Simulation summary

According to HSE, PbCl2 (space group Fm-3m) has a theoretical smallest direct gap of 5.220 eV. In experiments on PbCl2 (orthorhombic, Pnma), the band gap is 4.88 eV (298 K).

At the revPBE level, monoclinic BeCd2ZnSe4 (space group Pm) ((100) biaxial strain, ε = -0.75%) shows an electron effective mass of 0.11 electron masses.

According to r²SCAN, hexagonal MoReSe4 (space group P-6m2) has a density of states within about 0.2 eV of the Fermi level of 0.601 states/eV per atom.

According to SevenNet-0 (machine-learned potential), 2H-carborundum (space group P63mc) (at p = 15 GPa) has a volume of 9.9 Å³ per atom. When SiC (P63mc) at ambient pressure is measured, the volume is 10.34 Å³/atom (diffraction).